DFT results

When rhombohedral Li₂ZrMoO₆ [No. 146] is calculated with GGA-PBE, the minimum optical phonon frequency ω_min at the Γ point (imaginary modes negative) is 146.0 cm-1, the orientationally averaged electronic relative permittivity εr,∞ is 5.518, the directionally averaged long-wavelength refractive index is 2.349 and the optical anisotropy Δn (ne − no) is -0.015.
When ZrTi3Si4 [Pmmm] is calculated with GGA-PBEsol, the volume per atom is 15.0 Å3/atom.
When monoclinic Mg₂SiMoO₇ [No. 8] is calculated with MACE-MPA-0 (machine-learned potential), the compression modulus is 103 GPa.
When L21 MnFe₂Al (in the unit cell of MnFe₂Si) is calculated with GGA-PBEsol, the average nearest-neighbour interatomic distance is 2.391 Å and the average distance from the Al site to its 8 nearest neighbors is 2.391 Å.
We ran DFT-LDA on orthorhombic Co₃Cu₂ [No. 71] and found that its D(E) averaged from about 0.2 eV below to about 0.2 eV above EF is 1.067 states/eV per atom, its spin polarisation of the electronic states near the Fermi level is -65.39 % and its largest on-site spin moment is 1.456 Bohr magnetons.
When orthorhombic AsBiO₄ [No. 63] is calculated with HSE, the computed lowest direct band-gap energy E_dir is 3.326 eV.
We ran HSE06@PBE on rhombohedral barium zinc fluoride (BaZnF₄) [No. 166] (pressurized to 15 GPa) and found that its computed energy band gap is 6.95 eV.
When SrZrC2I2 [Cm] (+2.4% biaxial strain in the (001) plane) is calculated with PBE+D3(BJ), the D(E) averaged from about 0.2 eV below to about 0.2 eV above EF is 0.335 states/eV per atom, the E_strained − E_unstrained is 7.183 meV per atom and the mean biaxial stress (tension positive) is 1.967 GPa.
When cubic antimony tetroxide (SbO₂) [No. 225] is calculated with GGA-PBEsol, the calculated density is 7.048 g/cc, the average nearest-neighbour interatomic distance is 2.274 Å, the unit cell dimension a is 5.253 Å and the closest interatomic contact involving antimony is 2.274 Å. In experiments on SbO2 (cervantite, Pna21), the density is 6.5 g/cm³.
When cubic neodymium monoselenide (NdSe) [No. 225] (in the unit cell of NdTe) is calculated with DFT-LDA, the net magnetization is 1.95 Bohr magnetons per atom.
We ran SevenNet-0+D3(BJ) (machine-learned potential) on rhombohedral MgBi₂TiO₆ [No. 148] ((0001) in-plane biaxial strain of +1.5%) and found that its volume per atom is 12.6 Å3/atom.
When AgO [P42/mmc] (+1.5% biaxial strain in the (001) plane, other dimensions held) is calculated with PET-OMat-S (machine-learned potential), the E_strained − E_unstrained is 3.876 meV per atom and the mean biaxial stress (tension positive) is 2.628 GPa.
We ran PW91 on rhombohedral ordered In₀.₅Ga₀.₅AlO₃ [No. 146] (+1.6% [0001] uniaxial strain) and found that its computed energy band gap is 2.89 eV.
When tetragonal niobium phosphide (NbP) [No. 109] ((001) in-plane biaxial strain of +3%) is calculated with GGA-PBE, the unit cell dimension a is 3.442 Å, the length of lattice vector c is 11.14 Å, the calculated density is 6.232 g/cc, the average nearest-neighbour interatomic distance is 2.556 Å, the shortest P nearest-neighbour distance is 2.556 Å and the longest center-to-vertex distance in the P coordination polyhedron is 2.594 Å. In experiments on unstrained NbP (NbP type, room-temperature phase, I41md), a = 3.325, c = 11.38 Å. In experiments on unstrained NbP (β, I41md), the density is 6.54 g/cm³ (X-ray).
When a sheet of ZrTe2 (-0.5% uniaxial strain along a shortest lattice vector) is calculated with DFT-LDA, the computed energy band gap is 0.00 eV.
When WMo3Te8 [Pmm2] (-1% uniaxial strain along [100]) is calculated with rev-vdW-DF2, the longest center-to-vertex distance in the Te coordination polyhedron is 2.736 Å and the ⟨ε⊥⟩ is 0.205 %.
We ran HSE06@PBE on a sheet of GeSb2Te4 and found that its computed energy band gap is 0.65 eV.
When LaAuCdCu [F-43m] (at 4 GPa) is calculated with vdW-DF-cx, the D(E) averaged from about 0.2 eV below to about 0.2 eV above EF is 0.848 states/eV per atom and the mean Fermi velocity ⟨vF⟩ is 4.659 10⁵ m/s.
When tetragonal TaNb₂Ru₃ [No. 123] ((100) in-plane biaxial strain of -3.6%) is calculated with r²SCAN, the D(E) averaged from about 0.2 eV below to about 0.2 eV above EF is 1.107 states/eV per atom.
When monoclinic MnCoTe₂S₂ [No. 6] ((001) in-plane biaxial strain of +2.4%) is calculated with PET-OMat-S (machine-learned potential), the E_strained − E_unstrained is 13.28 meV per atom and the mean biaxial stress (tension positive) is 4.488 GPa.
When NaCl-type scandium antimonide is calculated with SevenNet-0 (machine-learned potential), the volume per atom is 25.9 Å3/atom. As measured, it has a volume of 25.05 Å³/atom (diffraction).
We ran MACE-MPA-0 (machine-learned potential) on orthorhombic NbWTi₂O₈ [No. 71] (remark: doubtful: it relaxed to a cell whose proportions differ from the given one's by over 8%) and found that its volume per atom is 11.6 Å3/atom.
When monoclinic CdMnO₂ [No. 12] is calculated with PET-OMat-S (machine-learned potential) (remark: doubtful), the volume per atom is 12.6 Å3/atom.
When inverse perovskite Ti₃AlN (+3% [110] uniaxial strain) is calculated with DFT-LDA (remark: doubtful), the E_strained − E_unstrained is 4.139 meV per atom.
When CrMoN2 [R-3m] is calculated with MACE-MPA-0 (machine-learned potential) (remark: not the ground state; doubtful: it relaxed to a cell whose proportions differ from the given one's by over 8%), the G_VRH is 87.97 GPa, the Hill-averaged Young's modulus is 232.9 GPa, the C11 is 379.0 GPa, the C12 is 172.4 GPa, the C13 is 161.7 GPa and the C33 is 266.2 GPa.
When a 2D form of ordered Al₀.₅Ga₀.₅PS₃ is calculated with GGA-PBEsol, the computed lowest direct band-gap energy E_dir is 1.472 eV.
We ran DFT-LDA on monoclinic YSc₆GaN₈ [No. 12] (remark: doubtful: it includes the strain energy of another functional's geometry) and found that its enthalpy of formation is -2.04 eV per atom.
We ran GGA-PBEsol on tetragonal ordered K₀.₂₅Na₀.₇₅In₀.₅Al₀.₅ [No. 115] and found that its volume per atom is 24.0 Å3/atom.
We ran GGA-PBEsol on Na3As-type sodium antimonide (remark: without LO-TO splitting) and found that its highest phonon wavenumber at q = 0 (without LO–TO splitting) is 200 cm-1.
We ran optB86b-vdW on tetragonal Mn₃Co₃GaPb [No. 99] and found that its net magnetization is 1.61 Bohr magnetons per atom.
When orthorhombic Ca₂LaTaO₆ [No. 25] is calculated with GGA-PBEsol (remark: without LO-TO splitting), the highest phonon wavenumber at q = 0 (without LO–TO splitting) is 811 cm-1.
We ran RPBE on Cu3Au-type MnZn₃ (magnetic ordering: ferromagnetic) (remark: doubtful: it includes the strain energy of another functional's geometry) and found that its enthalpy of formation is -0.02 eV per atom.